DFT results

intermetallic CoCuAl2 in P4/mmm, No. 123 by PET-OMat-S (machine-learned potential) → atomic volume 12.4 Å³/atom
ordered Ga1.5Al0.5NP in Cmm2, No. 35, +2.4% biaxial strain in the (001) plane by DFT (PBEsol) → maximum first-shell N–neighbour separation r_max 2.072 angstrom, (001) out-of-plane strain -2.585 %
lanthanum niobium oxide (LaNbO4) in P2/c, No. 13, on the lattice of YNbO4 by DFT (PBE) → calculated minimum direct energy gap 3.715 eV [experiment: unstrained LaNbO4 (monoclinic fergusonite, C2/c): band gap = 4.35 eV (powder, UV-vis diffuse reflectance)]
ordered In0.5Al0.5Sb0.25As0.75 in R3m, No. 160 by PET-OMat-S (machine-learned potential) → enthalpy of formation -0.26 eV atom⁻¹
lithium manganese nickel oxide (LiMnNi4O8) in I-4m2, No. 119 by DFT (r2SCAN) → magnetic moment per atom 0.57 μB per atom
Ga5NP3As in Imm2 by DFT (r2SCAN) → directionally averaged hole effective mass (harmonic mean) 0.204 m_0, G_H 59.85 GPa, Young's modulus (Voigt–Reuss–Hill average) 148.6 GPa, VRH Poisson's ratio 0.242, empirically estimated Vickers hardness 9.037 GPa
ScInN2 in Pmmn by DFT (PBE) → atomic volume 12.3 Å³/atom
titanium germanide (Ti5Ge3) in P63/mcm, No. 193, -2% biaxial strain in the (0001) plane by DFT (PBEsol) → cell parameter a 7.351 angstrom, lattice parameter c 5.197 angstrom, density ρ 6.245 g/cm³, average nearest-neighbor distance 2.541 angstrom, minimum first-shell coordination distance d_min of Ge 2.522 angstrom, maximum first-shell Ge–neighbour separation r_max 3.049 angstrom [experiment: unstrained Ti5Ge3 (Mn5Si3 type, P63/mcm): a = 7.537, c = 5.223 Å (X-ray diffraction)]